Calculated properties

When wolframite-type nickel molybdate (space group P2/c) (+2% biaxial strain in the (010) plane) is calculated with r2SCAN (remark: not the ground state; without LO-TO splitting), the top zone-centre optical mode is 823 1/cm. In experiments on unstrained NiMoO4 (P2/c), the highest zone-centre phonon is 852 cm⁻¹ (polycrystal, 295 K, Raman spectroscopy).